{"compound": "L12 Fe3Pt", "space_group": "Pm-3m", "system": "+2% uniaxial strain along [001], other dimensions held", "measured": "unstrained Fe3Pt (Pm-3m): ordered moment = 2.7 μB (for Fe)", "method": "PBE", "N(E) within ~0.2 eV of EF [states/eV per atom]": 1.107, "spin polarization near EF [%]": -48.76, "maximum atom-resolved spin moment [Bohr magnetons]": 2.668}
{"compound": "SnPdAg₂", "space_group": "P4/nmm, #129", "method": "PBEsol", "N(E) within ~0.2 eV of EF [states/eV per atom]": 0.362}
{"compound": "PtCoSi₂", "space_group": "Pmc2₁, #26", "system": "+2.25% biaxial strain in the (001) plane, other dimensions held", "method": "PBEsol", "N(E) within ~0.2 eV of EF [states/eV per atom]": 0.207, "E_strain [meV/atom]": 16.76, "average in-plane stress (tensile positive) [GPa]": 8.832}
{"compound": "WPCl", "space_group": "P-6m2, #187", "system": "at 1 GPa", "method": "PBE+D3(BJ)", "N(E) within ~0.2 eV of EF [states/eV per atom]": 0.633}